Simulation summary

Rb8Co3O8 (C2/m) by hybrid DFT (HSE06) -> computed band gap 3.08 eV
Ba3Lu4O9 (R32) by hybrid DFT (HSE06) -> computed band gap 4.70 eV [experiment: Ba3Lu4O9 (R3): band gap 5.64 eV (powder, diffuse reflectance)]
LaPu2N4 (Cmc21) by hybrid DFT (HSE06) -> computed band gap 0.95 eV
RaPtH6 (R-3m) by DFT (r2SCAN) -> computed band gap 3.63 eV
CaLaAl3O7 (Cmm2) by hybrid DFT (HSE06) -> computed band gap 6.04 eV
RbKPtP2 (Cmcm) by r²SCAN+rVV10 -> computed band gap 0.66 eV
RbAgTcCl6 (P-31c) by hybrid DFT (HSE06) -> computed band gap 2.63 eV
K2PbCr2O8 (R-3m) by hybrid DFT (HSE06) -> computed band gap 3.63 eV
Ba3Al2(HPO3)6 (R-3) by hybrid DFT (HSE06) -> computed band gap 7.11 eV
PbPtF6 (R-3m) by hybrid DFT (HSE06) -> computed band gap 3.85 eV
C14H19NO5 (P1) by hybrid DFT (HSE06) -> computed band gap 4.62 eV
RaSrInSbO6 (F-43m) by hybrid DFT (HSE06) -> computed band gap 2.65 eV
Pa4PuO10 (R-3m) by hybrid DFT (HSE06) -> computed band gap 0.00 eV
NiTi3V2(PO4)6 (R3) by r²SCAN+U -> computed band gap 0.89 eV
NaGdRe4O16·4H2O (P-4n2) by hybrid DFT (HSE06) -> computed band gap 5.76 eV
LaMgTe2 (Amm2) by hybrid DFT (HSE06) -> computed band gap 0.00 eV
C18H15Cl6NO5 (P1) by hybrid DFT (HSE06) -> computed band gap 4.05 eV
CdTc2O8 (P-3m1) by hybrid DFT (HSE06) -> computed band gap 4.71 eV
Sr7CaTi8O24 (Pm-3m) by DFT (r2SCAN) -> computed band gap 2.27 eV
RbTl(BF4)2 (R-3m) by DFT (r2SCAN) -> computed band gap 6.35 eV
Sr2Mg2Ag (C2/c) by DFT (r2SCAN) -> computed band gap 0.00 eV
Ba4PdO (C2/c) by hybrid DFT (HSE06) -> computed band gap 0.00 eV
MgZr2O5 (Cmcm) by GW (G0W0@r²SCAN) -> computed band gap 6.89 eV
Y12SnSi4S28 (P1) by hybrid DFT (HSE06) -> computed band gap 2.56 eV
SrCaZn2Sn2 (P-3m1) by DFT (r2SCAN) -> computed band gap 0.00 eV
Ca2YbAsCl3 (P4/mmm) by hybrid DFT (HSE06) -> computed band gap 1.80 eV
Hf4CO (P21/c) by DFT (r2SCAN) -> computed band gap 0.00 eV
Sr3Al2P4 (Pnnm) by hybrid DFT (HSE06) -> computed band gap 1.47 eV
Ag2In (C2/c) by DFT (r2SCAN) -> computed band gap 0.00 eV
Ni2FeNbO6 (R3) by hybrid DFT (HSE06) -> computed band gap 3.54 eV
Li5BS4 (Pmmn) by hybrid DFT (HSE06) -> computed band gap 4.30 eV
Cs2HgSiF6 (Fm-3m) by hybrid DFT (HSE06) -> computed band gap 5.61 eV